Calculated properties

crystal  space group  system  method  result  measured
NiCu2Zn  P4/mmm  -  CHGNet 0.3.0 (machine-learned potential)  volume 12.0 Å³/atom  volume 12.01 Å³/atom (diffraction)
Mo3ReS4Te4  Pm  at 2 GPa  SCAN  density of states within about 0.4 eV of the Fermi level 0.312 states/eV per atom  -
Y4MgZnSe8  F-43m  -  PBE0@PBE  computed smallest direct gap 2.257 eV  -
ZrHf4S2Se8  P-3m1  at 6 GPa  GGA-PBE  computed band gap 0.00 eV  -
Al2Ga3InN6  P3m1  -  GGA-PBEsol  hole mass (harmonic mean over directions) 0.577 m_e  -
half-Heusler TiCoSb  F-43m  at 4 GPa  rev-vdW-DF2  computed band gap 1.11 eV  -
Na2AlBZrO6  R3m  -  GGA-PBE  density 3.064 g/cm³; mean distance to the nearest neighbour 1.783 Å; lattice constant a 5.553 Å; lattice constant c 16.50 Å; mean distance from the Na site to its first shell of neighbours 3.057 Å  -
ZnBaF4  R-3m  -  PBE+D3(BJ)  computed smallest direct gap 4.186 eV  -